First-principles data

In experiments on unstrained NaTiSe4 (P21/c), the volume is 23.86 Å³/atom (diffraction). According to r2SCAN+D3(BJ), NaTiSe4 [P21/c, no. 14] (biaxially strained by +3% in the (010) plane) has a volume of 25 Å^3/atom.

At the r2SCAN level, LiAgAlInS4 [I-4, no. 82] (strained +2.25% in shear between [001] and [100]) shows a calculated E_gap of 2.3 eV.

According to r2SCAN+rVV10, MnCo2B4 [Immm, no. 71] has a formation energy of -0.3 eV atom⁻¹.

According to r2SCAN+D3(BJ), ordered Sn0.5Si0.5SSe [C2/m, no. 12] has a volume of 23 Å^3/atom.